First-principles data

WTeSe6 (No. 148) by PBE → crystal density 6.400 g/cm^3, average distance from each atom to its closest neighbor 2.574 Å, cell parameter a 6.970 Å, c 14.53 Å, average of the 2 shortest interatomic distances from the Se site 2.518 Å
LiFeS2 (No. 164) by LDA → crystal density 3.933 g/cm^3, average distance from each atom to its closest neighbor 2.315 Å, cell parameter a 3.341 Å, c 5.542 Å, average of the 6 shortest interatomic distances from the Fe site 2.248 Å
ZrSi4C3Ge2 (No. 160) by rev-vdW-DF2 → crystal density 4.429 g/cm^3, average distance from each atom to its closest neighbor 2.108 Å, cell parameter a 3.072 Å, c 52.97 Å, mean radius of the first coordination shell around the zirconium site 2.203 Å
TaSi2 (No. 139) by PBEsol → crystal density 9.078 g/cm^3, average distance from each atom to its closest neighbor 2.670 Å, cell parameter a 3.259 Å, c 8.168 Å, minimum pair distance r_min around Ta sites 2.683 Å; vs experiment: TaSi2 (hexagonal, P6222): density = 9.07 g/cm³ (X-ray density)
pyrochlore Bi2Ru2O7, -1% (110) biaxial strain by r2SCAN → crystal density 9.025 g/cm^3, average distance from each atom to its closest neighbor 2.046 Å, distance from ruthenium to the closest atom in its first coordination shell 1.977 Å, maximum distance from Ru to its first-shell neighbors 1.998 Å, strain component in the direction normal to (110) 0.771 %
NbNBr (No. 31) by r2SCAN → crystal density 4.549 g/cm^3, average distance from each atom to its closest neighbor 2.134 Å, cell parameter a 3.253 Å, lattice parameter b 8.380 Å, c 5.003 Å, average of the 2 shortest interatomic distances from the Br site 2.666 Å
TaSbS5 (No. 107) by PBEsol → crystal density 3.330 g/cm^3, average distance from each atom to its closest neighbor 2.352 Å, cell parameter a 6.059 Å, c 12.58 Å, average of the 2 shortest interatomic distances from the S site 2.570 Å
calcite-type NaNO3 by PBEsol → crystal density 2.275 g/cm^3, average distance from each atom to its closest neighbor 1.488 Å, cell parameter a 5.113 Å, average of the 6 shortest interatomic distances from the Na site 2.395 Å; vs experiment: density = 2.257 g/cm³ (G0_1 type), a = 5.07, c = 16.822 Å
CuTaO3 (R-3c) by PBEsol → crystal density 8.868 g/cm^3, average distance from each atom to its closest neighbor 1.978 Å, cell parameter a 5.168 Å, c 14.21 Å, average of the 6 shortest interatomic distances from the Cu site 2.419 Å
Ag4InBi (R3) by PBEsol → crystal density 10.40 g/cm^3, average distance from each atom to its closest neighbor 2.922 Å, cell parameter a 5.545 Å, c 13.58 Å, mean radius of the first coordination shell around the silver site 2.978 Å
rocksalt YAs by PBEsol → crystal density 5.728 g/cm^3, average distance from each atom to its closest neighbor 2.874 Å, cell parameter a 5.749 Å, average of the 6 shortest interatomic distances from the As site 2.874 Å; vs experiment: density = 5.59 g/cm³ (298 K), a = 5.786 Å (NaCl type)
Zn6Sb3As (R-3m) by r2SCAN → crystal density 5.893 g/cm^3, average distance from each atom to its closest neighbor 2.587 Å, cell parameter a 8.529 Å, c 11.17 Å, average of the 6 shortest interatomic distances from the Sb site 2.723 Å
Ag2HgSiTe4 (No. 121) by PBEsol → crystal density 6.435 g/cm^3, average distance from each atom to its closest neighbor 2.634 Å, cell parameter a 6.292 Å, c 12.45 Å, average of the 4 shortest interatomic distances from the Ag site 2.731 Å
Zn3As2O8 (No. 15) by PBE → crystal density 4.058 g/cm^3, average distance from each atom to its closest neighbor 1.774 Å, cell parameter a 8.648 Å, lattice parameter b 5.896 Å, c 15.79 Å, conventional unit cell angle β 105.5 degrees; vs experiment: Zn3As2O8 (phase not stated): density = 4.913 g/cm³ (288 K)
L12 NiPt3, -2.4% (110) biaxial strain by PBE → crystal density 18.74 g/cm^3, average distance from each atom to its closest neighbor 2.674 Å, distance from platinum to the closest atom in its first coordination shell 2.674 Å, maximum distance from Pt to its first-shell neighbors 2.822 Å
HfZrGeO6 (P3m1) by PBEsol → crystal density 7.936 g/cm^3, average distance from each atom to its closest neighbor 2.100 Å, cell parameter a 3.515 Å, c 8.572 Å, average of the 8 shortest interatomic distances from the Ge site 2.092 Å